NbO8Ti2V [#35], uniaxially strained by +3.6% along [010], zero transverse strain
functional: GGA-PBE
calculated band gap: 0.0 eV

AsBiCaMn [#139], +4.5% (001) biaxial strain
functional: MACE-MPA-0 (machine-learned potential)
volume: 26 Å³/atom

CdPt3 [#221]
functional: GGA-PBE
elastic constant C44: 69.97 GPa
Poisson's ratio (Hill average): 0.376
longitudinal speed of sound in a polycrystal: 3.822 km/s
transverse speed of sound in a polycrystal: 1.704 km/s
elastic Debye temperature: 225.3 K

LaMn4O12Y3 [#111]
functional: PBE+U
formation energy: -2.9 eV/atom

Pb2SSe, two-dimensional structure
functional: GGA-PBEsol
remark: doubtful
ionization potential: 4.4 eV

B4Fe3Ni [#44]
functional: MACE-MPA-0 (machine-learned potential)
lowest optical phonon at the zone centre (negative if imaginary): 166.9 cm⁻¹

B2 NiAl [Pm-3m], at 3 GPa
functional: WC
density of states within about 0.2 eV of the Fermi level: 0.408 states/eV per atom
mean Fermi velocity: 7.053 10⁵ m/s

InN4ScY2 [#160], -4.5% (0001) biaxial strain, out-of-plane dimension fixed
functional: GGA-PBEsol
lowest optical phonon at the zone centre (negative if imaginary): 106.6 cm⁻¹

cubic STO
functional: GGA-PBEsol
remark: without LO-TO splitting
highest zone-center phonon: 536 cm-1
expt.: highest zone-centre phonon 546 cm⁻¹ (cubic perovskite, earlier experimental reports)

C7HfTi6 [#166], at a pressure of 4 GPa
functional: GFN1-xTB (tight binding)
volume: 10 Å³/atom

niobium(V) oxide [#11]
functional: PBE+D3(BJ)
volume: 13 Å³/atom
expt.: Nb2O5 (C2/c): volume 11.91 Å³/atom (diffraction)

Br6Cs2InLi [#123], P4/mmm atomic arrangement with 33% mixed pairs
functional: GGA-PBE
density: 4.025 g/cm³
mean distance to the nearest neighbour: 2.910 Å

CdSeTeZn [#156], -4.5% uniaxial strain parallel to [1-100]
functional: r2SCAN+rVV10
calculated band gap: 0.9 eV

rhombohedral potassium niobium oxide, +1% uniaxial strain parallel to [11-20]
functional: GGA-PBEsol
lattice constant a: 5.652 Å
lattice constant c: 6.934 Å
density: 4.641 g/cm³
mean distance to the nearest neighbour: 2.066 Å
shortest distance from Nb to its first shell of neighbours: 1.890 Å
longest distance from Nb to its first shell of neighbours: 2.146 Å
expt.: unstrained KNbO3 (perovskite type): density 4.62 g/cm³ (X-ray cell volume)

MnGeTe2 [Pmmm]
functional: GGA-PBEsol
largest spin moment on one atom: 4.055 μB

MoSe6Te2W3 [#156], -0.75% (0001) biaxial strain
functional: PBE+D3(BJ)
hole mass (harmonic mean over directions): 1.059 m_e
energy relative to the unstrained cell: 1.669 meV/atom
mean in-plane stress, positive in tension: -1.641 GPa

CaHfO2S [#123]
functional: WC
calculated smallest direct gap: 2.732 eV

Ge3Si [#187], -1.5% uniaxial strain parallel to [0001]
functional: GGA-PBEsol
remark: without LO-TO splitting
highest zone-center phonon: 403 cm-1

GeN8Si4Sn [#1]
functional: SevenNet-l3i5 (machine-learned potential)
shear modulus (Hill average): 103.0 GPa
Young's modulus (Hill average): 266.4 GPa
Poisson's ratio (Hill average): 0.293
Vickers hardness (empirical estimate): 15.55 GPa
longitudinal speed of sound in a polycrystal: 8.866 km/s
transverse speed of sound in a polycrystal: 4.798 km/s

LaCrGe3 [P63/mmc], spins ferromagnetic
functional: GGA-PBE
formation energy: -0.4 eV/atom

GeMg2O6Ti [#146]
functional: SevenNet-0 (machine-learned potential)
formation energy: -2.6 eV/atom

LiOH [P4/nmm]
functional: GW (G0W0@PBE)
calculated band gap: 7.5 eV

O9Pb3Sn2Zr [#65], fixed Pb3ZrTi2O9 cell
functional: GGA-PBEsol
hole mass (harmonic mean over directions): 0.510 m_e

Ag2AlGaO4 [#164]
functional: GGA-PBE
electron effective mass: 0.36 m_e

Nb3S8Ta [#10], +1.5% (001) biaxial strain, out-of-plane dimension fixed
functional: GGA-PBEsol
mean distance to the nearest neighbour: 2.428 Å
shortest distance from Nb to its first shell of neighbours: 2.429 Å
longest distance from Nb to its first shell of neighbours: 2.539 Å

Ag2MnO8V3 [#160]
functional: LAK
remark: not the ground state
magnetic moment: 0.6 μB/atom

Mg5Se6Zn [#12]
functional: GGA-PBEsol
remark: doubtful
hole mass (harmonic mean over directions): 0.562 m_e

PbSn [#119]
functional: GGA-PBE
lattice constant a: 6.117 Å
lattice constant c: 3.306 Å
density: 8.749 g/cm³
mean distance to the nearest neighbour: 3.168 Å
shortest distance from Pb to its first shell of neighbours: 3.168 Å
longest distance from Pb to its first shell of neighbours: 3.306 Å

3C-elemental silver
functional: PET-OMat-S (machine-learned potential)
shear modulus (Hill average): 21.85 GPa
Young's modulus (Hill average): 60.51 GPa
elastic constant C11: 102.4 GPa
elastic constant C12: 79.87 GPa
elastic constant C44: 33.95 GPa
expt.: shear modulus 28 GPa (single crystal), Young's modulus 79 GPa (fcc), C11 122 GPa (cubic, 298 K), C12 89.7 GPa (fcc, single crystal, 298 K), C44 46.12 GPa (fcc, single crystal, 300 K)

MoS2Se2W [#156], +1% uniaxial strain parallel to [11-20]
functional: GW (G0W0@PBEsol)
calculated band gap: 1.1 eV
expt.: MoS2Se2W (alloy, P63/mmc): optical gap 1.74 eV (nanostructure, UV-Vis absorbance)

CdGeSb2Te5 [#156], +1% (0001) biaxial strain
functional: rev-vdW-DF2
strain normal to the (0001) plane: -1.117 %

Li2NbO6Ta [#148], +1.2% (0001) biaxial strain
functional: GGA-PBE
strain normal to the (0001) plane: -0.836 %